Relaxed structures from a DFT study of Ag on Dy's site in Dy2O3 (Ia-3)

They can include metastable forms and reference structures, such as a clean host or a free molecule. Learned potentials proposed many of the starting structures, and made any amorphous part.

A periodic cell (AgDy31O48, atomic moments summing to 1.8 μB), relaxed in r2SCAN:
80
Lattice="0 0 -10.5989 0 10.5989 0 10.5989 0 0" pbc="T T T"
Dy 0.022 0.029 -10.587
Dy 5.298 0.012 -10.59
Dy 7.947 7.618 -10.594
Dy 2.647 8.313 -10.587
O 3.812 1.405 -9.626
O 6.788 3.933 -9.56
O 1.493 6.681 -9.555
O 9.128 9.235 -9.556
O 9.551 1.505 -9.229
O 1.031 3.817 -9.233
O 6.327 6.813 -9.224
O 4.274 9.113 -9.212
O 6.68 1.047 -9.107
O 3.917 4.26 -9.109
O 9.221 6.353 -9.096
O 1.4 9.568 -9.097
Dy 5.287 2.639 -8.318
Dy 0.015 7.956 -8.282
Ag 3.015 0.002 -7.953
Dy 8.298 0 -7.951
Dy 2.302 5.299 -7.951
Dy 7.601 5.3 -7.952
Dy 0.014 2.643 -7.622
Dy 5.286 7.96 -7.584
O 1.399 1.033 -6.807
O 9.22 4.245 -6.807
O 3.916 6.338 -6.793
O 6.68 9.552 -6.795
O 4.272 1.483 -6.692
O 6.327 3.785 -6.679
O 1.031 6.782 -6.67
O 9.552 9.094 -6.673
O 9.128 1.364 -6.346
O 1.493 3.918 -6.347
O 6.789 6.667 -6.343
O 3.812 9.193 -6.276
Dy 2.647 2.286 -5.316
Dy 7.947 2.981 -5.309
Dy 5.29 5.291 -5.303
Dy 10.589 5.289 -5.301
Dy 2.63 7.593 -5.295
Dy 7.95 8.287 -5.299
Dy 0.022 10.57 -5.316
Dy 5.297 10.586 -5.312
O 6.794 1.369 -4.258
O 3.796 3.918 -4.264
O 9.099 6.668 -4.253
O 1.492 9.213 -4.236
O 1.043 1.492 -3.946
O 9.541 3.798 -3.935
O 4.248 6.79 -3.926
O 6.344 9.101 -3.929
O 3.926 1.043 -3.816
O 6.668 4.251 -3.81
O 1.358 6.335 -3.798
O 9.23 9.554 -3.81
Dy 5.295 2.647 -2.996
Dy 10.593 7.947 -2.983
Dy 2.31 0 -2.652
Dy 7.61 0 -2.652
Dy 2.99 5.299 -2.652
Dy 8.281 5.299 -2.652
Dy 10.593 2.652 -2.321
Dy 5.295 7.952 -2.308
O 9.23 1.046 -1.494
O 1.358 4.264 -1.505
O 6.668 6.348 -1.494
O 3.927 9.557 -1.489
O 6.345 1.499 -1.374
O 4.248 3.809 -1.377
O 9.541 6.801 -1.369
O 1.043 9.108 -1.358
O 1.492 1.386 -1.068
O 9.099 3.931 -1.051
O 3.796 6.681 -1.041
O 6.796 9.23 -1.046
Dy 7.95 2.312 -0.005
Dy 2.63 3.006 -0.009
Dy 5.29 5.308 -0.001
Dy 10.589 5.311 -0.003

A periodic cell (AgDy31O48, charge +2), relaxed in r2SCAN with forces of up to 0.15 eV/Å left:
80
Lattice="0 0 -10.5989 0 10.5989 0 10.5989 0 0" pbc="T T T"
Dy 7.956 7.632 -10.598
O 6.782 3.938 -9.56
O 1.491 6.712 -9.552
O 9.19 9.241 -9.555
O 3.661 1.34 -9.519
O 9.551 1.503 -9.237
O 1.024 3.834 -9.245
O 6.286 6.854 -9.237
O 6.667 1.054 -9.124
O 3.914 4.234 -9.122
O 9.207 6.367 -9.085
O 4.228 9.273 -9.112
O 1.531 9.636 -9.014
Dy 5.305 2.658 -8.331
Dy 0.01 7.929 -8.271
Dy 2.303 5.297 -7.959
Dy 7.603 5.296 -7.961
Ag 3.042 10.597 -7.957
Dy 8.302 10.595 -7.957
Dy 0.007 2.663 -7.647
Dy 5.301 7.933 -7.586
O 1.526 0.96 -6.903
O 4.23 1.32 -6.806
O 9.206 4.227 -6.829
O 3.913 6.357 -6.793
O 6.663 9.535 -6.795
O 6.288 3.741 -6.678
O 1.022 6.758 -6.672
O 9.552 9.087 -6.681
O 9.188 1.35 -6.359
O 1.492 3.882 -6.367
O 6.781 6.655 -6.359
O 3.643 9.256 -6.408
Dy 2.659 2.284 -5.316
Dy 7.957 2.961 -5.321
Dy 5.289 5.292 -5.301
Dy 10.581 5.269 -5.305
Dy 2.593 7.569 -5.29
Dy 7.962 8.265 -5.308
Dy 0.024 10.532 -5.309
Dy 5.326 10.554 -5.285
O 6.782 1.34 -4.294
O 3.796 3.907 -4.278
O 9.109 6.663 -4.253
O 1.502 9.202 -4.219
O 1.061 1.493 -3.998
O 3.937 1.032 -3.851
O 9.532 3.785 -3.949
O 4.24 6.8 -3.938
O 6.348 9.09 -3.933
O 6.669 4.235 -3.827
O 1.357 6.325 -3.814
O 9.246 9.553 -3.824
Dy 5.297 2.651 -3.007
Dy 10.596 7.934 -2.972
Dy 2.989 5.296 -2.658
Dy 8.274 5.295 -2.659
Dy 2.325 10.596 -2.66
Dy 7.624 10.596 -2.661
Dy 10.596 2.659 -2.348
Dy 5.296 7.942 -2.311
O 9.245 1.038 -1.494
O 1.354 4.27 -1.508
O 6.669 6.357 -1.493
O 3.938 9.562 -1.468
O 6.35 1.504 -1.387
O 4.241 3.795 -1.381
O 9.531 6.807 -1.369
O 1.062 9.098 -1.319
O 1.502 1.391 -1.097
O 9.111 3.929 -1.064
O 3.796 6.686 -1.04
O 6.788 9.252 -1.031
Dy 5.328 0.041 -0.035
Dy 0.023 0.06 -0.013
Dy 7.962 2.327 -0.011
Dy 2.596 3.026 -0.029
Dy 5.289 5.3 -0.018
Dy 10.58 5.323 -0.014
Dy 2.662 8.308 -0.005

A periodic cell (AgDy31O48, charge -4), relaxed in r2SCAN with forces of up to 0.13 eV/Å left:
80
Lattice="0 0 -10.5989 0 10.5989 0 10.5989 0 0" pbc="T T T"
Dy 7.925 2.28 -10.593
Dy 5.264 5.281 -10.595
Dy 7.925 7.608 -10.584
Dy 5.307 10.566 -10.584
Dy 0.133 0.059 -10.483
Dy 2.603 2.921 -10.538
Dy 2.668 8.316 -10.522
O 4.41 1.829 -10.265
O 6.791 3.916 -9.562
O 1.498 6.63 -9.577
O 9.066 9.216 -9.535
O 4.401 8.962 -9.339
O 9.489 1.494 -9.208
O 0.921 3.928 -9.211
O 6.365 6.759 -9.212
O 6.693 0.985 -9.062
O 3.892 4.325 -9.102
O 9.203 6.323 -9.133
O 1.264 9.32 -9.133
Ag 2.377 0.757 -8.588
Dy 5.212 2.58 -8.357
Dy 10.565 7.908 -8.271
Dy 2.272 5.277 -7.96
Dy 7.589 5.277 -7.96
Dy 8.293 10.578 -7.94
Dy 0.11 2.556 -7.644
Dy 5.241 7.998 -7.586
O 9.238 4.253 -6.803
O 3.901 6.308 -6.797
O 6.7 9.53 -6.789
O 6.362 3.828 -6.71
O 1.02 6.761 -6.658
O 9.538 9.063 -6.633
O 1.262 1.06 -6.53
O 4.451 1.647 -6.528
O 9.069 1.35 -6.337
O 1.509 3.917 -6.319
O 6.781 6.655 -6.33
O 3.981 9.059 -6.094
Dy 2.679 2.236 -5.353
Dy 5.286 0.003 -5.347
Dy 7.933 2.976 -5.343
Dy -0.001 5.254 -5.306
Dy 5.266 5.252 -5.331
Dy 2.654 7.591 -5.299
Dy 7.927 8.263 -5.283
Dy 10.578 10.585 -5.256
O 3.789 3.912 -4.263
O 9.093 6.636 -4.253
O 6.841 1.363 -4.248
O 1.477 9.191 -4.239
O 1.024 1.467 -3.871
O 9.527 3.78 -3.936
O 4.255 6.75 -3.916
O 6.371 9.083 -3.906
O 3.936 1.025 -3.778
O 6.66 4.242 -3.822
O 1.346 6.319 -3.786
O 9.221 9.485 -3.761
Dy 5.297 2.622 -2.962
Dy 0.011 7.938 -2.966
Dy 8.267 5.279 -2.655
Dy 2.308 10.586 -2.651
Dy 2.996 5.276 -2.64
Dy 7.636 10.587 -2.644
Dy 10.592 2.626 -2.307
Dy 5.286 7.942 -2.313
O 9.268 1.026 -1.468
O 4.301 3.909 -1.461
O 1.347 4.257 -1.504
O 6.662 6.335 -1.504
O 3.933 9.533 -1.525
O 6.47 1.47 -1.449
O 9.511 6.804 -1.387
O 1.058 9.116 -1.376
O 1.5 1.399 -1.153
O 9.069 3.922 -1.053
O 6.819 9.201 -1.082
O 3.785 6.676 -1.049
Dy 10.594 5.312 -0.018

A periodic cell (AgDy31O48, charge -3, atomic moments summing to 0.7 μB), relaxed in r2SCAN with forces of up to 0.10 eV/Å left:
80
Lattice="0 0 -10.5989 0 10.5989 0 10.5989 0 0" pbc="T T T"
Dy 2.594 2.972 -10.56
Dy 5.273 5.293 -10.585
Dy 7.934 7.602 -10.587
Dy 2.671 8.304 -10.551
Dy 5.328 10.531 -10.57
Dy 0.089 0.045 -10.518
O 4.125 1.573 -9.947
O 6.788 3.913 -9.567
O 1.502 6.642 -9.577
O 9.077 9.222 -9.547
O 4.405 8.927 -9.359
O 9.495 1.506 -9.218
O 0.959 3.907 -9.224
O 6.371 6.749 -9.213
O 1.295 9.374 -9.161
O 6.701 1.007 -9.088
O 3.901 4.282 -9.097
O 9.22 6.33 -9.123
Ag 2.434 0.703 -8.541
Dy 5.263 2.593 -8.327
Dy 10.591 7.929 -8.284
Dy 2.284 5.292 -7.955
Dy 7.599 5.286 -7.955
Dy 8.3 10.588 -7.945
Dy 0.07 2.589 -7.641
Dy 5.246 7.995 -7.587
O 9.246 4.252 -6.803
O 3.91 6.304 -6.8
O 6.701 9.547 -6.804
O 6.377 3.827 -6.698
O 1.03 6.774 -6.665
O 9.552 9.08 -6.653
O 1.285 1.075 -6.605
O 4.415 1.654 -6.554
O 9.079 1.359 -6.34
O 1.514 3.926 -6.332
O 6.789 6.662 -6.334
O 3.977 9.067 -6.111
Dy 5.275 0.007 -5.361
Dy 2.673 2.254 -5.342
Dy 7.943 2.981 -5.328
Dy 0.005 5.272 -5.307
Dy 5.28 5.265 -5.326
Dy 2.664 7.598 -5.298
Dy 7.934 8.28 -5.297
Dy 0.001 10.588 -5.28
O 3.798 3.912 -4.25
O 9.098 6.652 -4.26
O 6.827 1.376 -4.24
O 1.481 9.2 -4.246
O 1.032 1.475 -3.89
O 9.539 3.792 -3.935
O 4.259 6.746 -3.917
O 6.368 9.092 -3.921
O 3.932 1.03 -3.789
O 6.662 4.246 -3.813
O 1.356 6.32 -3.782
O 9.223 9.516 -3.782
Dy 5.294 2.62 -2.979
Dy 0.007 7.949 -2.978
Dy 8.275 5.289 -2.658
Dy 2.311 10.588 -2.653
Dy 7.62 10.591 -2.653
Dy 2.997 5.274 -2.645
Dy 10.591 2.629 -2.313
Dy 5.292 7.941 -2.324
O 9.243 1.039 -1.486
O 1.349 4.255 -1.509
O 6.66 6.326 -1.5
O 3.937 9.535 -1.525
O 6.393 1.47 -1.402
O 4.261 3.825 -1.394
O 9.522 6.804 -1.386
O 1.052 9.118 -1.387
O 1.497 1.392 -1.121
O 9.078 3.929 -1.056
O 3.793 6.656 -1.057
O 6.83 9.189 -1.091
Dy 7.933 2.29 -0.005
Dy 10.592 5.317 -0.017

A periodic cell (AgDy31O48, charge -1, atomic moments summing to 1 μB), relaxed in r2SCAN with forces of up to 0.10 eV/Å left:
80
Lattice="0 0 -10.5989 0 10.5989 0 10.5989 0 0" pbc="T T T"
Dy 0.013 0.025 -10.597
Dy 5.289 0.008 -10.569
Dy 5.289 5.314 -10.594
Dy 7.942 7.612 -10.594
Dy 2.656 8.319 -10.573
O 3.956 1.522 -9.795
O 6.787 3.93 -9.566
O 1.49 6.68 -9.558
O 9.111 9.229 -9.56
O 9.555 1.507 -9.235
O 1.028 3.814 -9.233
O 6.337 6.806 -9.224
O 4.245 9.11 -9.204
O 6.701 1.04 -9.101
O 3.91 4.29 -9.108
O 9.221 6.341 -9.1
O 1.344 9.551 -9.11
Dy 5.262 2.615 -8.337
Dy 0.001 7.946 -8.281
Ag 2.85 0 -7.952
Dy 8.304 0 -7.952
Dy 2.294 5.299 -7.951
Dy 7.584 5.3 -7.951
Dy 0.002 2.652 -7.622
Dy 5.263 7.984 -7.565
O 1.345 1.048 -6.794
O 9.221 4.257 -6.804
O 3.91 6.31 -6.794
O 6.701 9.56 -6.802
O 4.245 1.489 -6.698
O 6.337 3.794 -6.679
O 1.028 6.785 -6.67
O 9.555 9.092 -6.669
O 9.112 1.37 -6.343
O 1.49 3.919 -6.345
O 6.787 6.669 -6.337
O 3.957 9.077 -6.107
Dy 2.657 2.28 -5.33
Dy 7.942 2.987 -5.309
Dy 5.289 5.285 -5.309
Dy 10.595 5.293 -5.3
Dy 2.657 7.587 -5.284
Dy 7.942 8.289 -5.297
Dy 0.013 10.574 -5.306
Dy 5.289 10.591 -5.334
O 3.795 3.913 -4.268
O 9.098 6.668 -4.253
O 6.81 1.383 -4.248
O 1.487 9.214 -4.238
O 1.042 1.487 -3.939
O 9.544 3.801 -3.934
O 4.26 6.761 -3.906
O 6.364 9.103 -3.921
O 3.928 1.049 -3.809
O 6.669 4.254 -3.806
O 1.352 6.331 -3.785
O 9.232 9.55 -3.805
Dy 5.3 2.642 -2.991
Dy 10.597 7.949 -2.983
Dy 2.315 0 -2.652
Dy 7.605 0 -2.653
Dy 2.995 5.299 -2.652
Dy 8.283 5.299 -2.652
Dy 10.597 2.65 -2.322
Dy 5.3 7.957 -2.313
O 9.232 1.049 -1.499
O 1.352 4.268 -1.519
O 6.669 6.345 -1.498
O 3.927 9.551 -1.495
O 6.365 1.496 -1.383
O 4.261 3.838 -1.397
O 9.544 6.798 -1.37
O 1.042 9.112 -1.365
O 1.487 1.385 -1.067
O 9.098 3.931 -1.051
O 6.81 9.217 -1.057
O 3.795 6.686 -1.036
Dy 7.942 2.311 -0.007
Dy 2.657 3.011 -0.02
Dy 10.595 5.306 -0.005

A periodic cell (AgDy31O48, charge +1, atomic moments summing to 0.9 μB), relaxed in r2SCAN with forces of up to 0.12 eV/Å left:
80
Lattice="0 0 -10.5989 0 10.5989 0 10.5989 0 0" pbc="T T T"
Dy 2.658 8.319 -10.588
O 3.838 1.437 -9.684
O 6.781 3.934 -9.559
O 9.171 9.235 -9.557
O 1.49 6.707 -9.549
O 9.557 1.509 -9.241
O 1.028 3.827 -9.243
O 6.299 6.846 -9.235
O 6.695 1.05 -9.11
O 3.915 4.259 -9.117
O 9.21 6.354 -9.086
O 4.17 9.274 -9.091
O 1.453 9.63 -9.027
Dy 5.29 2.639 -8.339
Dy 0.005 7.932 -8.268
Dy 2.302 5.295 -7.955
Dy 7.592 5.297 -7.956
Ag 2.908 10.597 -7.956
Dy 8.314 10.596 -7.955
Dy 0.004 2.661 -7.645
Dy 5.287 7.956 -7.567
O 1.454 0.965 -6.885
O 4.171 1.317 -6.821
O 9.21 4.237 -6.823
O 3.914 6.33 -6.793
O 6.696 9.543 -6.799
O 6.3 3.746 -6.674
O 1.028 6.765 -6.668
O 9.558 9.083 -6.67
O 9.172 1.357 -6.352
O 1.49 3.885 -6.36
O 6.78 6.66 -6.351
O 3.846 9.147 -6.218
Dy 2.658 2.274 -5.323
Dy 7.952 2.968 -5.312
Dy 5.288 5.281 -5.303
Dy 10.588 5.276 -5.299
Dy 2.627 7.569 -5.283
Dy 7.958 8.269 -5.302
Dy 0.016 10.539 -5.3
Dy 5.322 10.56 -5.308
O 6.803 1.36 -4.267
O 3.794 3.899 -4.28
O 9.107 6.662 -4.253
O 1.498 9.204 -4.222
O 1.061 1.491 -3.984
O 9.538 3.789 -3.944
O 4.25 6.773 -3.921
O 6.353 9.096 -3.933
O 3.939 1.04 -3.843
O 6.669 4.242 -3.818
O 1.354 6.322 -3.796
O 9.242 9.549 -3.815
Dy 5.302 2.646 -3
Dy 0.001 7.934 -2.974
Dy 2.993 5.295 -2.657
Dy 8.277 5.296 -2.656
Dy 2.332 10.596 -2.657
Dy 7.619 10.595 -2.657
Dy 0.001 2.658 -2.339
Dy 5.301 7.945 -2.313
O 9.241 1.044 -1.497
O 1.353 4.27 -1.515
O 6.669 6.35 -1.495
O 3.94 9.551 -1.471
O 6.352 1.497 -1.378
O 4.25 3.818 -1.391
O 9.538 6.803 -1.368
O 1.062 9.101 -1.328
O 1.498 1.388 -1.092
O 9.108 3.931 -1.058
O 3.793 6.693 -1.033
O 6.804 9.231 -1.047
Dy 5.324 0.03 -0.004
Dy 0.015 0.053 -0.014
Dy 7.956 2.323 -0.01
Dy 2.626 3.022 -0.03
Dy 5.287 5.311 -0.009
Dy 10.587 5.316 -0.011
Dy 7.952 7.623 0.001

A periodic cell (AgDy31O48, charge -2), relaxed in r2SCAN with forces of up to 0.15 eV/Å left:
80
Lattice="0 0 -10.5989 0 10.5989 0 10.5989 0 0" pbc="T T T"
Ag 0.328 0.286 -10.27
O 3.811 1.355 -9.567
O 6.789 3.896 -9.588
O 1.501 6.617 -9.582
O 8.948 9.092 -9.411
O 1.059 3.776 -9.238
O 6.345 6.753 -9.244
O 4.312 9.09 -9.236
O 6.649 1.013 -9.126
O 9.406 1.629 -9.146
O 3.945 4.241 -9.114
O 9.225 6.262 -9.131
O 1.484 9.373 -8.971
Dy 5.309 2.618 -8.319
Dy 10.567 7.949 -8.324
Dy 2.305 5.278 -7.977
Dy 7.613 5.251 -7.984
Dy 3.004 10.567 -7.973
Dy 8.303 10.591 -7.995
Dy 10.598 2.621 -7.623
Dy 5.326 7.934 -7.63
O 1.387 1.023 -6.815
O 9.227 4.233 -6.8
O 3.94 6.32 -6.824
O 6.682 9.537 -6.805
O 4.273 1.48 -6.681
O 6.351 3.769 -6.686
O 1.039 6.757 -6.698
O 9.569 9.076 -6.661
O 1.511 3.91 -6.352
O 6.809 6.636 -6.367
O 3.826 9.196 -6.36
O 9.123 1.357 -6.314
Dy 2.649 2.272 -5.315
Dy 7.967 2.964 -5.299
Dy 0.003 5.278 -5.319
Dy 5.304 5.273 -5.321
Dy 2.642 7.582 -5.341
Dy 7.965 8.269 -5.319
Dy 0.005 10.569 -5.318
Dy 5.306 10.57 -5.316
O 6.784 1.35 -4.283
O 3.8 3.907 -4.276
O 9.093 6.632 -4.287
O 1.494 9.192 -4.332
O 1.044 1.465 -3.974
O 4.259 6.776 -3.958
O 6.339 9.062 -3.963
O 9.569 3.791 -3.945
O 3.927 1.007 -3.835
O 6.669 4.227 -3.818
O 1.382 6.311 -3.842
O 9.23 9.515 -3.821
Dy 5.284 2.611 -3.015
Dy 0.021 7.931 -3.001
Dy 2.995 5.294 -2.66
Dy 8.302 5.277 -2.662
Dy 7.622 10.592 -2.664
Dy 2.3 10.534 -2.642
Dy 0.021 2.6 -2.324
Dy 5.307 7.932 -2.325
O 9.111 1.194 -1.69
O 1.39 4.279 -1.503
O 6.665 6.308 -1.532
O 1.219 8.911 -1.503
O 3.968 9.537 -1.516
O 6.289 1.46 -1.404
O 4.266 3.795 -1.4
O 9.551 6.771 -1.399
O 1.648 1.444 -1.209
O 9.11 3.937 -1.055
O 3.823 6.648 -1.059
O 6.805 9.196 -1.075
Dy 7.976 2.27 -0.061
Dy 2.65 2.968 -0.026
Dy 0.005 5.276 -0.022
Dy 5.309 5.275 -0.024
Dy 7.966 7.591 -0.005
Dy 2.631 8.268 -0.006
Dy 5.308 10.57 -0.021

A periodic cell (AgDy31O48, charge -2), relaxed in r2SCAN with forces of up to 0.16 eV/Å left:
80
Lattice="0 0 -10.5989 0 10.5989 0 10.5989 0 0" pbc="T T T"
Dy 7.961 7.614 -10.588
Dy 2.628 8.285 -10.585
Ag 0.367 0.354 -10.243
O 6.788 3.913 -9.573
O 1.496 6.635 -9.564
O 3.806 1.372 -9.549
O 8.934 9.109 -9.386
O 1.059 3.795 -9.224
O 6.342 6.77 -9.228
O 4.308 9.108 -9.219
O 6.647 1.032 -9.112
O 9.403 1.648 -9.132
O 3.943 4.26 -9.097
O 9.222 6.278 -9.119
O 1.475 9.391 -8.949
Dy 5.309 2.636 -8.305
Dy 10.559 7.965 -8.31
Dy 8.297 0.01 -7.98
Dy 2.303 5.296 -7.959
Dy 7.611 5.271 -7.968
Dy 3.002 10.581 -7.951
Dy 10.595 2.644 -7.605
Dy 5.326 7.952 -7.613
O 1.385 1.046 -6.801
O 9.223 4.254 -6.782
O 3.939 6.337 -6.807
O 6.68 9.556 -6.787
O 4.272 1.497 -6.667
O 6.351 3.787 -6.67
O 1.036 6.776 -6.683
O 9.569 9.098 -6.641
O 6.806 6.655 -6.351
O 9.122 1.376 -6.299
O 1.511 3.929 -6.337
O 3.826 9.21 -6.342
Dy 2.65 2.291 -5.299
Dy 7.966 2.983 -5.282
Dy 0.002 5.296 -5.304
Dy 5.305 5.291 -5.304
Dy 2.64 7.598 -5.324
Dy 7.963 8.288 -5.303
Dy 0.002 10.59 -5.301
Dy 5.306 10.586 -5.3
O 6.782 1.368 -4.268
O 3.801 3.926 -4.258
O 9.093 6.65 -4.27
O 1.489 9.21 -4.317
O 1.045 1.484 -3.961
O 9.57 3.809 -3.927
O 4.258 6.794 -3.94
O 6.339 9.079 -3.945
O 3.927 1.023 -3.82
O 6.669 4.245 -3.802
O 1.381 6.328 -3.826
O 9.227 9.534 -3.804
Dy 5.284 2.628 -2.998
Dy 0.021 7.949 -2.981
Dy 7.627 0.009 -2.647
Dy 2.996 5.314 -2.643
Dy 8.302 5.293 -2.645
Dy 2.3 10.547 -2.631
Dy 0.024 2.616 -2.311
Dy 5.306 7.95 -2.307
O 9.123 1.21 -1.671
O 1.389 4.296 -1.488
O 6.663 6.325 -1.517
O 1.223 8.925 -1.487
O 3.968 9.557 -1.498
O 6.29 1.478 -1.386
O 4.267 3.814 -1.385
O 9.547 6.792 -1.381
O 1.664 1.464 -1.205
O 6.803 9.215 -1.062
O 9.111 3.954 -1.039
O 3.822 6.668 -1.038
Dy 7.978 2.286 -0.048
Dy 2.658 2.992 -0.013
Dy 0.004 5.294 -0.008
Dy 5.309 5.292 -0.009
Dy 5.307 10.588 -0.005

A periodic cell (AgDy63O96, charge -2), relaxed in r2SCAN:
160
Lattice="-10.5989 -10.5989 0 -10.5989 0 -10.5989 0 -10.5989 -10.5989" pbc="T T T"
Ag -21.158 -21.155 -21.155
O -12.25 -12.077 -19.995
O -14.861 -14.41 -19.824
O -17.251 -16.927 -19.684
Dy -13.588 -15.897 -18.551
Dy -12.893 -10.576 -18.574
Dy -15.878 -13.239 -18.205
Dy -10.607 -7.956 -18.211
O -17.256 -14.847 -17.388
O -14.522 -11.632 -17.379
O -9.212 -9.539 -17.383
O -16.927 -19.685 -17.251
O -14.847 -17.388 -17.256
O -11.621 -12.089 -17.231
O -19.684 -17.251 -16.927
O -14.389 -14.519 -16.938
O -12.072 -9.222 -16.881
Dy -13.239 -18.205 -15.877
Dy -15.888 -15.888 -15.888
Dy -18.551 -13.588 -15.898
Dy -13.237 -12.889 -15.9
Dy -10.588 -10.594 -15.905
Dy -7.945 -8.282 -15.898
O -14.41 -19.824 -14.86
O -17.388 -17.256 -14.847
O -12.091 -14.518 -14.849
O -9.09 -11.974 -14.845
O -14.41 -9.224 -14.849
O -11.632 -17.379 -14.522
O -16.938 -14.39 -14.519
O -14.85 -12.091 -14.518
O -9.54 -9.097 -14.517
O -11.646 -6.799 -14.525
O -14.519 -16.938 -14.39
O -19.824 -14.861 -14.41
O -9.224 -14.85 -14.41
O -11.963 -11.637 -14.386
O -6.672 -9.552 -14.399
Dy -15.897 -18.551 -13.587
Dy -10.596 -13.248 -13.591
Dy -12.916 -5.299 -13.252
Dy -18.205 -15.877 -13.239
Dy -12.89 -15.9 -13.237
Dy -13.592 -10.596 -13.248
Dy -8.287 -10.599 -13.248
Dy -2.982 -10.589 -13.24
Dy -10.576 -18.575 -12.893
Dy -5.299 -13.252 -12.916
Dy -15.9 -13.237 -12.889
Dy -10.599 -7.949 -12.911
O -12.077 -19.996 -12.248
O -9.222 -16.883 -12.071
O -14.518 -14.85 -12.09
O -19.993 -12.252 -12.079
O -6.681 -11.657 -12.101
O -17.23 -11.621 -12.089
O -11.969 -9.555 -12.093
O -9.224 -6.353 -12.108
O -11.637 -14.386 -11.963
O -9.556 -12.093 -11.969
O -14.845 -9.09 -11.974
O -4.315 -9.126 -11.976
O -6.348 -6.789 -11.974
O -11.659 -3.814 -11.985
O -3.815 -11.985 -11.659
O -12.101 -6.681 -11.657
O -12.089 -17.231 -11.621
O -17.379 -14.523 -11.632
O -6.799 -14.525 -11.646
O -14.386 -11.964 -11.637
O -9.105 -9.229 -11.642
Dy -7.956 -18.212 -10.607
Dy -10.594 -15.906 -10.588
Dy -13.248 -13.592 -10.596
Dy -18.575 -12.893 -10.576
Dy -7.949 -12.911 -10.599
Dy -15.906 -10.588 -10.594
Dy -10.6 -10.6 -10.599
Dy -5.292 -10.61 -10.604
Dy -13.249 -8.287 -10.599
Dy -2.623 -8.306 -10.624
Dy -7.95 -7.607 -10.602
Dy -10.604 -5.292 -10.61
Dy -5.3 -5.301 -10.598
Dy -13.24 -2.982 -10.589
O -12.094 -11.969 -9.555
O -6.812 -9.235 -9.561
O -14.399 -6.671 -9.552
O -3.819 -6.676 -9.566
O -9.109 -3.967 -9.576
O -9.097 -14.517 -9.54
O -17.383 -9.212 -9.539
O -9.539 -17.384 -9.212
O -14.85 -14.41 -9.223
O -16.882 -12.072 -9.221
O -6.353 -12.108 -9.224
O -11.643 -9.105 -9.229
O -9.561 -6.812 -9.235
O -11.974 -14.845 -9.09
O -9.229 -11.643 -9.105
O -3.967 -9.577 -9.109
O -14.517 -9.54 -9.096
O -1.204 -8.946 -9.118
O -6.68 -6.349 -9.107
O -11.976 -4.315 -9.126
O -9.12 -1.202 -8.949
Dy -10.599 -13.249 -8.287
Dy -5.298 -7.962 -8.308
Dy -15.898 -7.945 -8.282
Dy -10.624 -2.623 -8.307
Dy -18.212 -10.607 -7.956
Dy -8.308 -5.298 -7.961
Dy -2.993 -5.321 -7.958
Dy -8.282 -15.899 -7.945
Dy -12.911 -10.599 -7.949
Dy -7.607 -10.602 -7.95
Dy -10.602 -7.95 -7.607
Dy -5.3 -2.648 -7.61
O -14.525 -11.646 -6.799
O -9.235 -9.561 -6.812
O -11.974 -6.348 -6.789
O -1.373 -6.337 -6.786
O -6.679 -4.26 -6.808
O -9.552 -14.399 -6.672
O -11.657 -12.101 -6.681
O -6.349 -9.107 -6.679
O -4.26 -6.809 -6.679
O -9.566 -3.818 -6.676
O -12.108 -9.224 -6.353
O -3.81 -3.942 -6.351
O -6.789 -11.975 -6.348
O -9.108 -6.679 -6.348
O -6.786 -1.373 -6.337
Dy -13.252 -12.916 -5.299
Dy -10.61 -10.604 -5.292
Dy -5.301 -10.599 -5.299
Dy -7.961 -8.308 -5.297
Dy -2.648 -7.611 -5.3
Dy -10.6 -5.299 -5.301
Dy -5.31 -5.31 -5.31
Dy -0.001 -5.299 -5.298
Dy -7.959 -2.993 -5.321
Dy -5.298 0 -5.299
O -9.126 -11.976 -4.316
O -6.809 -6.679 -4.259
O -1.514 -3.947 -4.269
O -9.577 -9.11 -3.967
O -6.351 -3.81 -3.941
O -4.269 -1.514 -3.947
O -11.985 -11.659 -3.815
O -6.677 -9.566 -3.818
O -3.942 -6.351 -3.81
Dy -10.589 -13.241 -2.983
Dy -5.321 -7.959 -2.993
Dy -8.306 -10.625 -2.623
Dy -7.611 -5.3 -2.647
O -3.947 -4.269 -1.514
O -6.337 -6.786 -1.373
O -8.947 -9.12 -1.203
Dy -5.299 -5.298 0
